Q: What does G0W0 with the Bethe-Salpeter equation (from r²SCAN) give for Ca₂Ta₂O₇ in Fd3̄m, #227?
A: The calculated optical gap by G0W0 and the Bethe-Salpeter equation is 4.30 eV, the energy of the lowest direct exciton by G0W0 and the Bethe-Salpeter equation is 4.30 eV and the calculated binding energy of the exciton that the optical gap counts is 0.32 eV.

Task: estimate the G0W0 with the Wannier-Mott model (from r²SCAN) result for Be2C in Fm-3m (remark: estimated for the indirect exciton, with the direct one at 5.52 eV, and with the binding by the Wannier-Mott model).
Answer: calculated optical gap by G0W0 and the Bethe-Salpeter equation 2.17 eV

As measured, MgSiN2 (Pna21) has a band gap of 5.6 eV (X-ray emission and absorption).
Task: estimate the G0W0 with the Bethe-Salpeter equation (from r²SCAN) result for orthorhombic MgSiN₂ in Pna2₁, #33 (remark: estimated for the indirect exciton, with the direct one at 6.37 eV).
Answer: calculated optical gap by G0W0 and the Bethe-Salpeter equation 5.92 eV

Q: What does G0W0 with the Bethe-Salpeter equation (from r²SCAN) give for HgSi₂O₅ in P1̄, #2?
A: The calculated optical gap by G0W0 and the Bethe-Salpeter equation is 5.28 eV, the energy of the lowest direct exciton by G0W0 and the Bethe-Salpeter equation is 5.33 eV and the calculated binding energy of the exciton that the optical gap counts is 1.54 eV.

Task: estimate the G0W0 with the Bethe-Salpeter equation (from r²SCAN) result for NiAs2S4 in P21/c (remark: estimated for the indirect exciton, with the direct one at 1.21 eV).
Answer: calculated optical gap by G0W0 and the Bethe-Salpeter equation 1.04 eV

Task: estimate the G0W0 with the Wannier-Mott model (from r²SCAN) result for ordered Sn₀.₅Ge₀.₅S in Pmn2₁, #31 (remark: estimated for the indirect exciton, with the direct one at 1.69 eV, and with the binding by the Wannier-Mott model).
Answer: calculated optical gap by G0W0 and the Bethe-Salpeter equation 1.30 eV

Q: What does G0W0 with the Wannier-Mott model (from r²SCAN) give for Ga₂AlP₃ in P6₃mc, #186 (remark: estimated for the indirect exciton, with the direct one at 2.79 eV, and with the binding by the Wannier-Mott model)?
A: The calculated optical gap by G0W0 and the Bethe-Salpeter equation is 2.64 eV.

Q: What does G0W0 with the Bethe-Salpeter equation (from r²SCAN) give for SrHg₃Ti₄O₁₂ in P6₃/mcm, #193 (remark: estimated for the indirect exciton, with the direct one at 2.77 eV)?
A: The calculated optical gap by G0W0 and the Bethe-Salpeter equation is 2.57 eV.

Task: estimate the G0W0 with the Bethe-Salpeter equation (from r²SCAN) result for TeSeO₄ in Ima2, #46 (remark: estimated for the indirect exciton, with the direct one at 4.47 eV).
Answer: calculated optical gap by G0W0 and the Bethe-Salpeter equation 4.35 eV

Task: estimate the G0W0 with the Bethe-Salpeter equation (from r²SCAN) result for GeNb2O6 in C2/c.
Answer: calculated optical gap by G0W0 and the Bethe-Salpeter equation 2.91 eV, energy of the lowest direct exciton by G0W0 and the Bethe-Salpeter equation 2.95 eV and binding energy of the lowest singlet exciton on G0W0's levels 0.33 eV

Q: What does G0W0 with the Wannier-Mott model (from r²SCAN) give for KPrCd2S4 in P-3m1 (remark: with the binding by the Wannier-Mott model; 4f levels left out)?
A: The calculated optical gap by G0W0 and the Bethe-Salpeter equation is 3.09 eV and the energy of the lowest direct exciton by G0W0 and the Bethe-Salpeter equation is 3.09 eV.

Measurements on ScNbO4 (monoclinic wolframite-type, P2/c) find a band gap of 4.8 eV (powder, UV-vis diffuse reflectance).
Q: What does G0W0 with the Bethe-Salpeter equation (from r²SCAN) give for ScNbO₄ in I4₁md, #109 (remark: estimated for the indirect exciton, with the direct one at 3.90 eV)?
A: The calculated optical gap by G0W0 and the Bethe-Salpeter equation is 3.72 eV.

Q: What does G0W0 with the Bethe-Salpeter equation (from r²SCAN) give for Ga₂MoN₄ in R3̄, #148?
A: The calculated optical gap by G0W0 and the Bethe-Salpeter equation is 2.67 eV, the energy of the lowest direct exciton by G0W0 and the Bethe-Salpeter equation is 2.67 eV and the calculated binding energy of the exciton that the optical gap counts is 0.44 eV.

Task: estimate the G0W0 with the Bethe-Salpeter equation (from r²SCAN) result for SnTa2O6 in C2/c.
Answer: calculated optical gap by G0W0 and the Bethe-Salpeter equation 3.44 eV, energy of the lowest direct exciton by G0W0 and the Bethe-Salpeter equation 3.47 eV and calculated binding energy of the exciton that the optical gap counts 0.32 eV

Experimentally, HfO2 (P21/c) has a band gap of 5.8 eV (monoclinic).
Task: estimate the G0W0 with the Bethe-Salpeter equation (from r²SCAN) result for monoclinic HfO₂ in P2₁/c, #14.
Answer: calculated optical gap by G0W0 and the Bethe-Salpeter equation 5.62 eV, energy of the lowest direct exciton by G0W0 and the Bethe-Salpeter equation 5.70 eV and calculated binding energy of the exciton that the optical gap counts 0.58 eV

Q: What does G0W0 with the Bethe-Salpeter equation (from r²SCAN) give for Rb4Au3Br in P4/mmm (remark: estimated for the indirect exciton, with the direct one at 3.12 eV)?
A: The calculated optical gap by G0W0 and the Bethe-Salpeter equation is 1.79 eV.

Task: estimate the G0W0 with the Bethe-Salpeter equation (from r²SCAN) result for CoSc₃O₆ in R3̄, #148.
Answer: calculated optical gap by G0W0 and the Bethe-Salpeter equation 1.24 eV, energy of the lowest direct exciton by G0W0 and the Bethe-Salpeter equation 1.24 eV and binding energy of the lowest singlet exciton on G0W0's levels 2.16 eV

Q: What does G0W0 with the Bethe-Salpeter equation (from r²SCAN) give for PdTc₂O₈ in P4̄, #81?
A: The calculated optical gap by G0W0 and the Bethe-Salpeter equation is 1.89 eV, the energy of the lowest direct exciton by G0W0 and the Bethe-Salpeter equation is 1.89 eV and the binding energy of the lowest singlet exciton on G0W0's levels is 1.11 eV.

Q: What does G0W0 with the Bethe-Salpeter equation (from r²SCAN) give for Li₅Nb₅WO₁₈ in P1, #1?
A: The calculated optical gap by G0W0 and the Bethe-Salpeter equation is 4.55 eV and the calculated binding energy of the exciton that the optical gap counts is 1.42 eV.

Q: What does G0W0 with the Bethe-Salpeter equation (from r²SCAN) give for AlVO4 in Cmcm?
A: The calculated optical gap by G0W0 and the Bethe-Salpeter equation is 4.19 eV, the energy of the lowest direct exciton by G0W0 and the Bethe-Salpeter equation is 4.19 eV and the calculated binding energy of the exciton that the optical gap counts is 1.36 eV.

Q: What does G0W0 with the Bethe-Salpeter equation (from r²SCAN) give for K2NiF4-type Ba₂SnO₄ (remark: estimated for the indirect exciton, with the direct one at 4.89 eV)?
A: The calculated optical gap by G0W0 and the Bethe-Salpeter equation is 4.51 eV.

Task: estimate the G0W0 with the Bethe-Salpeter equation (from r²SCAN) result for K2MgH4 in I4/mmm (remark: estimated for the indirect exciton, with the direct one at 5.69 eV).
Answer: calculated optical gap by G0W0 and the Bethe-Salpeter equation 5.23 eV

Task: estimate the G0W0 with the Bethe-Salpeter equation (from r²SCAN) result for GeNbCl₆F₂ in C2/m, #12.
Answer: calculated optical gap by G0W0 and the Bethe-Salpeter equation 1.99 eV, energy of the lowest direct exciton by G0W0 and the Bethe-Salpeter equation 2.06 eV and binding energy of the lowest singlet exciton on G0W0's levels 2.22 eV

Q: What does G0W0 with the Bethe-Salpeter equation (from r²SCAN) give for Li3Ag3PbBr8 in R3m?
A: The calculated optical gap by G0W0 and the Bethe-Salpeter equation is 3.41 eV, the energy of the lowest direct exciton by G0W0 and the Bethe-Salpeter equation is 3.41 eV and the calculated binding energy of the exciton that the optical gap counts is 0.38 eV.